Calculated properties

In the lab, undoped Ba2OTe (P4/nmm) shows an optical gap of 3.0 eV (approximate value). When Sb substituting for Te in Ba2OTe [P4/nmm] (12.5% Sb) is calculated with HSE, the calculated largest energy gap near the Fermi level is 1.068 eV, the calculated occupied-unoccupied gap is 0.907 eV, the net spin magnetisation per cell is 1 μB and the highest spin moment of any atom is 0.439 μB.

Measurements on Gd2SiO5 (P21/c) find a band gap of 5.95 eV. When Gd2SiO5 [P21/c] is calculated with HSE, the calculated largest energy gap near the Fermi level is 6.370 eV, the calculated occupied-unoccupied gap is 6.370 eV and the highest spin moment of any atom is 6.943 μB.

When undoped HgO (Pnma) is measured, the band gap is 2.15 eV (300 K). When Au replacing Hg in HgO (mercury oxide) [C2/c] (1 of 18 replaced) is calculated with r²SCAN, the calculated largest energy gap near the Fermi level is 1.155 eV and the calculated occupied-unoccupied gap is 0.000 eV.

We ran HSE on Ge replacing O (site 3 of 4) in TaVO<sub>5</sub> [Pnma] (1 of 20 replaced) and found that its calculated largest energy gap near the Fermi level is 1.486 eV, its calculated occupied-unoccupied gap is 1.486 eV and its net spin magnetisation per cell is 2 μB.

When P replacing Te (4-fold site) in Sc<sub>4</sub>N<sub>2</sub>Te<sub>3</sub> [Pnma] (1 of 12 replaced) is calculated with WC, the calculated largest energy gap near the Fermi level is 0.887 eV and the calculated occupied-unoccupied gap is 0.000 eV.

We ran r²SCAN on Si replacing Li in Li<sub>3</sub>NbO<sub>4</sub> (trilithium niobate) [I-43m] (1 of 12 replaced) and found that its calculated largest energy gap near the Fermi level is 2.707 eV and its calculated occupied-unoccupied gap is 0.250 eV.

When S substituting for O in Ca2BiSbO6 [R-3] (2.38% S) is calculated with HSE, the calculated largest energy gap near the Fermi level is 3.606 eV and the calculated occupied-unoccupied gap is 3.606 eV.

When a neutral interstitial H atom in Cs<sub>2</sub>MnF<sub>2</sub>Cl<sub>4</sub> [I4/mmm] (supercell of 36 atoms) is calculated with DD-r²SCANH, the calculated largest energy gap near the Fermi level is 2.663 eV, the calculated occupied-unoccupied gap is 2.663 eV, the net spin magnetisation per cell is 13 μB and the highest spin moment of any atom is 3.134 μB.

We ran HISS on Sr6SeTe5 [C2/m] and found that its calculated largest energy gap near the Fermi level is 2.832 eV and its calculated occupied-unoccupied gap is 2.832 eV.

In the lab, undoped BeO (P63mc) shows a band gap of 10.4 eV. We ran HSE on Cl substituting for O in BeO [F-43m] (1 in 27) and found that its calculated largest energy gap near the Fermi level is 8.175 eV and its calculated occupied-unoccupied gap is 0.000 eV.

We ran GGA-PBEsol on chalcopyrite BeSiP<sub>2</sub> and found that its calculated largest energy gap near the Fermi level is 1.012 eV and its calculated occupied-unoccupied gap is 1.012 eV.

We ran DD-PBE0 on Na<sub>3</sub>WO<sub>3</sub>F<sub>3</sub> [R3] and found that its calculated largest energy gap near the Fermi level is 8.291 eV and its calculated occupied-unoccupied gap is 8.291 eV.

We ran r²SCAN+D3(BJ) on a neutral Au vacancy in LaAuSTe [Pbcm] (32-atom cell) and found that its calculated largest energy gap near the Fermi level is 0.892 eV and its calculated occupied-unoccupied gap is 0.000 eV.

When Ge<sub>2</sub>Si<sub>7</sub>C [Imm2] is calculated with HSE, the calculated largest energy gap near the Fermi level is 0.491 eV and the calculated occupied-unoccupied gap is 0.491 eV.

When PtSi<sub>3</sub>As<sub>2</sub> [P1] is calculated with HISS, the calculated largest energy gap near the Fermi level is 1.088 eV and the calculated occupied-unoccupied gap is 1.088 eV.

We ran DD-PBE0 on Ag replacing Zn (site 3 of 6) in MgZn<sub>6</sub>O<sub>7</sub> [Cm] (1 of 18 replaced) and found that its calculated largest energy gap near the Fermi level is 1.443 eV, its calculated occupied-unoccupied gap is 1.401 eV, its net spin magnetisation per cell is 1 μB and its highest spin moment of any atom is 0.383 μB.

We ran HSE on S replacing As in Sr<sub>5</sub>As<sub>3</sub>H [P6<sub>3</sub>/mcm] (1 of 12 replaced) and found that its calculated largest energy gap near the Fermi level is 1.399 eV and its calculated occupied-unoccupied gap is 0.000 eV.

We ran HSE06+D3(BJ) on ZrSn4S7Se3 [P3m1] and found that its calculated largest energy gap near the Fermi level is 1.269 eV and its calculated occupied-unoccupied gap is 1.269 eV.

When BaAg2GeS4 (tetragonal, I-42m) is measured, the band gap is 2.02 eV. We ran HSE on BaAg<sub>2</sub>GeS<sub>4</sub> [I222] and found that its calculated largest energy gap near the Fermi level is 1.672 eV and its calculated occupied-unoccupied gap is 1.672 eV.

We ran DSH on Y substituting for Ta in Ba2LaTaO6 [R-3] (1 in 4) and found that its calculated largest energy gap near the Fermi level is 3.171 eV, its net spin magnetisation per cell is 2 μB and its highest spin moment of any atom is 0.317 μB.

We ran HISS on neutral antisite Si on the Sn sublattice in ordered Sn<sub>0.25</sub>Si<sub>0.75</sub> [Cm] (supercell of 40 atoms) and found that its calculated largest energy gap near the Fermi level is 1.028 eV and its calculated occupied-unoccupied gap is 1.028 eV.

We ran sX-LDA on Te replacing P in a sheet of LiAlP<sub>2</sub>S<sub>6</sub> (1 of 8 replaced) (remark: doubtful) and found that its calculated largest energy gap near the Fermi level is 1.156 eV.

We ran GGA-PBEsol on a neutral I monovacancy in Cd<sub>4</sub>AsSe<sub>2</sub>I [I-42m] (supercell of 32 atoms) and found that its calculated largest energy gap near the Fermi level is 0.250 eV and its calculated occupied-unoccupied gap is 0.000 eV.

When ordered Mg<sub>0.25</sub>Cd<sub>0.75</sub>Se<sub>0.25</sub>Te<sub>0.75</sub> [Amm2] is calculated with DFT-LDA, the calculated largest energy gap near the Fermi level is 0.491 eV and the calculated occupied-unoccupied gap is 0.491 eV.

As measured, Ba2MgSi2O7 (phase not stated) has a band gap of 7.44 eV (approximate, host of Eu-doped phosphor, photoluminescence excitation). We ran HISS on Fe replacing Si in Ba<sub>2</sub>MgSi<sub>2</sub>O<sub>7</sub> (dibarium magnesium disilicate) [C2/c] (1 of 8 replaced) (remark: doubtful: the cell isn't fully relaxed) and found that its calculated largest energy gap near the Fermi level is 3.279 eV, its calculated occupied-unoccupied gap is 3.279 eV, its net spin magnetisation per cell is 4 μB and its highest spin moment of any atom is 3.143 μB.

When a neutral Au vacancy in KAuSe2 [P4/mbm] (32-atom cell) is calculated with PBE0-1/3, the calculated largest energy gap near the Fermi level is 1.412 eV and the calculated occupied-unoccupied gap is 0.000 eV.

We ran B3LYP on ordered Ba<sub>0.375</sub>Sr<sub>0.625</sub>TiO<sub>3</sub> [P4/mmm] and found that its calculated largest energy gap near the Fermi level is 3.518 eV and its calculated occupied-unoccupied gap is 3.518 eV.

When Se substituting for O (next to 2 Ta) in Ca2Ta2O7 [Fd-3m] (1 in 28) is calculated with r²SCAN, the calculated largest energy gap near the Fermi level is 2.077 eV and the calculated occupied-unoccupied gap is 2.077 eV.

In experiments on undoped Sr3V2O8 (rhombohedral, R-3m), the optical gap is 3.85 eV (fundamental absorption boundary, optical absorption). We ran DSH on Ga replacing vanadium in palmierite-type strontium orthovanadate (1 of 4 replaced) and found that its calculated largest energy gap near the Fermi level is 2.852 eV, its calculated occupied-unoccupied gap is 0.000 eV, its net spin magnetisation per cell is 2 μB and its highest spin moment of any atom is 0.549 μB.

We ran HSE on Al replacing Be in BeHgS<sub>2</sub> [P-4m2] (1 of 8 replaced) and found that its calculated largest energy gap near the Fermi level is 1.902 eV and its calculated occupied-unoccupied gap is 0.000 eV.

We ran DD-r²SCANH on F replacing N in SiC<sub>2</sub>N<sub>4</sub> [Pn-3m] (1 of 16 replaced) and found that its calculated largest energy gap near the Fermi level is 7.298 eV and its calculated occupied-unoccupied gap is 7.298 eV.

We ran HSE on Hg2Zn2S3Se [Cm] and found that its calculated largest energy gap near the Fermi level is 1.389 eV and its calculated occupied-unoccupied gap is 1.389 eV.